Calculated properties

NiSi3P4 [I-42m] by DFT (r2SCAN) => volume 17.3 Å³ per atom; vs experiment: volume = 17.22 Å³/atom (diffraction)
WSiC2 [P3m1], biaxially strained by -1.2% in the (10-10) plane by DFT (PBEsol) => density of states within about 0.2 eV of the Fermi level 0.350 states/eV per atom
MoCo2 [Fd-3m] by EAM (force field) => bulk modulus 176 GPa
AlNdGe [I41md], biaxially strained by +1.2% in the (001) plane by DFT (LDA) => computed band gap 0.00 eV